Calculated properties

compound & space group & case & theory & result & measured \\
\hline
La3V4O12 & Pmmm & - & GGA-PBE & modulus of rigidity 92 GPa; elastic modulus (E) 237 GPa & - \\
Ce$_{3}$Ni$_{13}$B$_{2}$ & No. 191 & - & r²SCAN & net magnetization 0.0 μB/atom & - \\
KBi$_{2}$O$_{3}$Cl & No. 183 & - & HSE & calculated minimum vertical gap between the valence and conduction bands 4.83 eV & - \\
Ba$_{2}$IrTaS$_{6}$ & No. 164 & - & HSE & calculated VBM–CBM gap 1.7 eV & - \\
K$_{2}$SiF$_{6}$ & No. 164 & - & r2SCAN0 & net magnetization 0.0 μB/atom & - \\
KNiPd$_{4}$As$_{3}$ & No. 63 & - & r²SCAN & net magnetization 0.0 μB/atom & - \\
BaSnS$_{2}$ & No. 15 & - & r2SCAN+rVV10 & volume 29 Å³/atom & BaSnS2 (P21/c): volume 28.57 Å³/atom (diffraction) \\
ZrCrP & No. 189 & - & r²SCAN & volume 15 Å³/atom & - \\
Nb2Ni6B7 & P-3 & - & GGA-PBE & ρ 7.30 g/cm3; energy above the convex hull of competing phases 88 meV atom⁻¹; cohesive energy E$_{c}$ 6.14 eV/atom; DOS at E$_{F}$ 0.58 per eV per atom & - \\
LiPdAlF6 & P-31c & - & r²SCAN & ρ 4.32 g/cm3; energy above the convex hull of competing phases 0 meV atom⁻¹; cohesive energy E$_{c}$ 4.52 eV/atom & - \\
NaNiRuO4 & Imma & - & r2SCAN+U & ρ 4.97 g/cm3; energy above the convex hull of competing phases 61 meV atom⁻¹; DOS at E$_{F}$ 0.02 per eV per atom & - \\
ThIrSi & No. 109 & - & r²SCAN & ΔE$_{f}$ -1.1 eV/atom & - \\
La$_{2}$CdSe$_{4}$ & No. 122 & - & r²SCAN & ρ 6.26 g/cm3; energy above the convex hull of competing phases 90 meV atom⁻¹; cohesive energy E$_{c}$ 4.53 eV/atom & La2CdSe4 (Th3P4 type, I-43d): density 6.58 g/cm³ (calculated from lattice parameter, X-ray) \\
CsTlH$_{2}$ & No. 63 & - & r²SCAN & calculated VBM–CBM gap 0.0 eV & - \\
NiMnSe3 & P-3m1 & - & r2SCAN+rVV10 & volume 18 Å³/atom & - \\
Y$_{2}$Mn$_{3}$Fe & No. 12 & - & GGA-PBE & net magnetization 0.6 μB/atom & - \\
elpasolite Cs$_{2}$LiCeBr$_{6}$ & - & - & r²SCAN & net magnetization 0.1 μB/atom & - \\
Sr3Ge4O7Se4 & Cm & - & r²SCAN & volume 22 Å³/atom & - \\
LaVC2 & P63/mmc & no spin & r²SCAN & volume 14 Å³/atom & - \\
ZnMn$_{4}$Fe$_{2}$O$_{7}$ & No. 5 & - & r2SCAN+U & calculated minimum vertical gap between the valence and conduction bands 1.50 eV & - \\
Na$_{2}$FeO$_{3}$ & No. 5 & - & r2SCAN+U & maximum magnetic moment on an individual atom 3.95 Bohr magnetons; μ_0M_s 0.00 T; energy by which FM order is favored over the best competing order -1 meV per magnetic atom & - \\
Sr$_{4}$IrO$_{7}$ & No. 113 & - & r²SCAN & maximum magnetic moment on an individual atom 1.14 Bohr magnetons; μ_0M_s 0.00 T; energy by which FM order is favored over the best competing order -14.6 meV per magnetic atom & - \\
CsDyMg$_{2}$S$_{4}$ & No. 166 & - & r2SCAN+rVV10 & ΔE$_{f}$ -1.8 eV/atom & - \\
Ba2Sr2Fe4O9 & P4/mmm & transition: Néel & PBE force theorem & θ$_{CW}$ (magnetic force theorem) -1121 K; force-theorem magnon bandwidth 208 meV; speed of spin waves within the force-theorem approach 71.0 km/s & - \\